Calculated properties

At the GFN1-xTB (tight binding) level, rutile TiO2 [P42/mnm] shows a V/N of 9.3 Å³ per atom. Measurements on it find a volume of 10.38 Å³/atom (diffraction).